DFT results

[DFT-LDA] ordered InP₀.₇₅As₀.₂₅ in No. 121: formation energy from the elements = -0.2 eV per atom
[DFT (PBE)] Ta₂GaC MAX phase in No. 194: theoretical bandgap energy = 0.0 eV
[GFN1-xTB (tight binding)] InP, at 6 GPa: mean atomic volume = 25 Å³/atom; vs experiment: InP (F-43m) at ambient pressure: volume = 25.27 Å³/atom (diffraction)
[rSCAN] MoSiC2 in P-4m2: electronic density of states near the Fermi level (within about 0.2 eV) = 0.685 states/eV per atom, Fermi velocity averaged over the Fermi surface = 3.750 10⁵ m/s
[PBE+D3] CaSiO₃ in No. 167: theoretical bandgap energy = 3.8 eV
[r2SCAN meta-GGA] Mo₂CSi in No. 187 (remark: without LO-TO splitting): top zone-centre optical mode = 595 cm⁻¹
[DFT (PBEsol)] LuRu₂Si₂ in No. 139: electronic density of states near the Fermi level (within about 0.2 eV) = 0.506 states/eV per atom, orientationally averaged unscreened plasma frequency = 4.729 eV, intraband plasma energy for polarisation parallel to the basal plane = 4.314 eV, bare c-axis plasma frequency ωp,c = 5.464 eV, bulk resistivity × MFP, directional mean = 12.58 10⁻¹⁶ Ω m², ab-plane ρ × λ = 15.01 10⁻¹⁶ Ω m²
[PET-OMAD-S (machine-learned potential)] Ca2Pb in Fm-3m (remark: without LO-TO splitting): top zone-centre optical mode = 156 cm⁻¹
[r2SCAN meta-GGA] C54 TiSi₂, +2% biaxial strain in the (001) plane, other dimensions held: electronic density of states near the Fermi level (within about 0.2 eV) = 0.346 states/eV per atom, orientationally averaged unscreened plasma frequency = 5.151 eV, bulk resistivity × MFP, directional mean = 12.85 10⁻¹⁶ Ω m², E_strain = 11.70 meV per atom, mean in-plane stress (negative in compression) = 6.374 GPa; vs experiment: unstrained TiSi2 (Fddd): plasma energy = 4.2 eV (optical)
[DFT (PBEsol)] B₂PSb in No. 115, at 8 GPa: electron effective mass = 0.30 m₀
[PET-OMat-S (machine-learned potential)] HfZr₂N₃ in No. 139 (remark: without LO-TO splitting): top zone-centre optical mode = 487 cm⁻¹
[DFT (PBEsol)] BN in No. 216, +3% biaxial strain in the (110) plane: lowest zone-center optical phonon frequency (negative if imaginary) = 932.7 cm⁻¹, average lattice thermal conductivity at 300 K = 605.1 W/(m K), average κL at 300 K (isotopically pure) = 1258 W/(m K); vs experiment: unstrained BN (zinc blende, F-43m): thermal conductivity = 7.4 W/(cm K) (300 K, highest experimentally achieved)